First-principles data

| formula | space group | case | functional | remark | result | lab value |
|---|---|---|---|---|---|---|
| trigonal PdAg$_{2}$ | P-3m1 | with the lattice vectors of PdZn$_{2}$ | DFT-r2SCAN | - | lowest zone-centre optic mode frequency (negative when imaginary) 117.2 cm^-1 | - |
| YNiAuZn | R3m | on the lattice of YNiCuZn | DFT-r2SCAN | - | lowest zone-centre optic mode frequency (negative when imaginary) 101.4 cm^-1 | - |
| full-Heusler TiRu$_{2}$Ge | - | sheared by +5.4% between the [110] and [001] axes | DFT-PBEsol | - | lowest zone-centre optic mode frequency (negative when imaginary) 184.1 cm^-1 | - |
| tetragonal BaYS$_{2}$F | P4/mmm | - | DFT-PBEsol | - | lowest zone-centre optic mode frequency (negative when imaginary) 28.96 cm^-1; mean high-frequency relative permittivity 5.139; polarization-averaged long-wavelength refractive index 2.267; birefringence Δn (n$_{e}$ − n$_{o}$) -0.302 | - |
| Re5Ga | Cmmm | - | DFT-HSE06 | - | lowest zone-centre optic mode frequency (negative when imaginary) -63.30 cm^-1 | - |
| rhombohedral ordered In$_{0.6}$Al$_{0.4}$P$_{0.8}$Sb$_{0.2}$ | R3m | (0001) biaxial strain, ε = +3% | PET-OMAD-S (machine-learned potential) | - | lowest zone-centre optic mode frequency (negative when imaginary) 33.56 cm^-1 | - |
| tetragonal Ti$_{4}$TaRh$_{3}$ | P4/mmm | - | DFT-PBEsol | - | lowest zone-centre optic mode frequency (negative when imaginary) 67.85 cm^-1 | - |
| trigonal ditantalum silicide | P-3m1 | (10-10) biaxial strain, ε = -3% | HISS | - | lowest zone-centre optic mode frequency (negative when imaginary) 131.1 cm^-1 | - |
| rhombohedral ordered W$_{0.5}$Mo$_{0.5}$O$_{3}$ | R3m | +2% [0001] uniaxial strain | PET-MAD-S 1.6 (machine-learned potential) | - | lowest zone-centre optic mode frequency (negative when imaginary) -46.76 cm^-1 | - |
| Zn4S3Se | P-4m2 | - | DFT-PBEsol | - | lowest zone-centre optic mode frequency (negative when imaginary) 65.48 cm^-1; mean high-frequency relative permittivity 6.414; polarization-averaged long-wavelength refractive index 2.533; birefringence Δn (n$_{e}$ − n$_{o}$) -0.006 | - |
| tetragonal SrZn$_{2}$P$_{2}$ | I4/mmm | - | DFT-PBEsol | - | lowest zone-centre optic mode frequency (negative when imaginary) 73.97 cm^-1 | - |
| trigonal Ta$_{2}$TiMoP$_{4}$ | P3m1 | - | DFT-PBEsol | - | lowest zone-centre optic mode frequency (negative when imaginary) 107.9 cm^-1 | - |
| rhombohedral cesium hexafluorobromate | R-3m | (11-20) biaxial strain, ε = +2.25% | HISS+SOC | - | lowest zone-centre optic mode frequency (negative when imaginary) -26.44 cm^-1 | - |
| monoclinic Co$_{2}$NiSn$_{3}$ | C2/m | with the lattice vectors of Co$_{2}$NiAl$_{3}$ | DFT-r2SCAN | - | lowest zone-centre optic mode frequency (negative when imaginary) 78.74 cm^-1 | - |
| tetragonal Al$_{2}$SiSe | I-42d | - | DFT-PBEsol | - | lowest zone-centre optic mode frequency (negative when imaginary) 87.76 cm^-1; κ$_{l}$,avg (300 K) 15.38 W m-1 K-1; lattice thermal conductivity perpendicular to the c axis at 300 K 15.67 W m-1 K-1; c-axis component of the lattice thermal conductivity tensor at 300 K 14.79 W m-1 K-1; average κ$_{L}$ at 300 K (isotopically pure) 15.91 W m-1 K-1 | - |
| SrSn4 | I4/mmm | - | DFT-PBEsol | - | lowest zone-centre optic mode frequency (negative when imaginary) 27.12 cm^-1 | - |
| tetragonal TaAu | P4/nmm | - | DFT-HSE06 | - | lowest zone-centre optic mode frequency (negative when imaginary) 89.18 cm^-1 | - |
| cubic ReO3 | Pm-3m | at 3 GPa | PET-OMAD-S (machine-learned potential) | - | lowest zone-centre optic mode frequency (negative when imaginary) 355.4 cm^-1 | - |
| tetragonal CaPdIn$_{5}$ | P4/mmm | - | DFT-PBEsol | - | lowest zone-centre optic mode frequency (negative when imaginary) 63.64 cm^-1; phonon-limited basal-plane resistivity at 300 K 11.77 uOhm cm; c-axis electron-phonon resistivity at 300 K 16.69 uOhm cm; electron-phonon coupling constant λ 0.370; electronic MFP λ$_{e}$ (T = 300 K) 11.57 nm | - |
| orthorhombic Al$_{2}$BiSbO$_{8}$ | Cmmm | - | DFT-HSE06 | - | lowest zone-centre optic mode frequency (negative when imaginary) 109.0 cm^-1 | - |
| cubic Pd$_{2}$AgSn | Fm-3m | - | MACE-MPA-0 (machine-learned potential) | - | lowest zone-centre optic mode frequency (negative when imaginary) 102.3 cm^-1 | - |
| trigonal barium nitride hydride | P-3m1 | - | vdW-DF2 | - | lowest zone-centre optic mode frequency (negative when imaginary) 71.27 cm^-1 | - |
| 4H-tin disulfide | P6$_{3}$mc | at 6 GPa | rev-vdW-DF2 | - | lowest zone-centre optic mode frequency (negative when imaginary) 49.45 cm^-1; κ$_{l}$,avg (300 K) 11.88 W m-1 K-1; lattice thermal conductivity perpendicular to the c axis at 300 K 15.08 W m-1 K-1; c-axis component of the lattice thermal conductivity tensor at 300 K 5.502 W m-1 K-1; average κ$_{L}$ at 300 K (isotopically pure) 12.36 W m-1 K-1 | SnS2 (P-3m1): thermal conductivity = 3.45 W/(m K) (nanostructure, 16 nm, in the basal plane, 295 K, microfabricated thermoelectric measurement platform) |
| trigonal HfPtS$_{4}$ | P-3m1 | (0001) biaxial strain, ε = +1% | optB88-vdW | - | lowest zone-centre optic mode frequency (negative when imaginary) 36.15 cm^-1 | - |
| orthorhombic MnAlF$_{5}$ | Immm | - | DFT-PBEsol | - | lowest zone-centre optic mode frequency (negative when imaginary) 36.02 cm^-1 | - |
| Sc2O2Se | P-3m1 | -3% uniaxial strain along [0001] | DFT-PBEsol | - | lowest zone-centre optic mode frequency (negative when imaginary) 163.9 cm^-1 | - |
| trigonal silver aluminium selenide | P3m1 | +1.5% [1-100] uniaxial strain | CHGNet 0.3.0 (machine-learned potential) | doubtful: this method may have relaxed the cell to another structure than the given one | lowest zone-centre optic mode frequency (negative when imaginary) 56.61 cm^-1 | - |
| tetragonal Fe$_{2}$Co$_{2}$PtNi | P4/mmm | - | DFT-r2SCAN | - | lowest zone-centre optic mode frequency (negative when imaginary) 106.9 cm^-1 | - |
| orthorhombic Ti$_{3}$Mo | Immm | - | DFT-HSE06 | - | lowest zone-centre optic mode frequency (negative when imaginary) 115.2 cm^-1 | - |
| orthorhombic BiGaAlAs$_{3}$ | C222$_{1}$ | - | MACE-MPA-0 (machine-learned potential) | - | lowest zone-centre optic mode frequency (negative when imaginary) 28.83 cm^-1 | - |
| rhombohedral CoCu$_{3}$ | R-3m | with the lattice vectors of CoPt$_{3}$ | DFT-r2SCAN | - | lowest zone-centre optic mode frequency (negative when imaginary) 53.29 cm^-1 | - |
| tetragonal LaCoSi | P4/nmm | - | DFT-r2SCAN | - | lowest zone-centre optic mode frequency (negative when imaginary) 96.28 cm^-1 | - |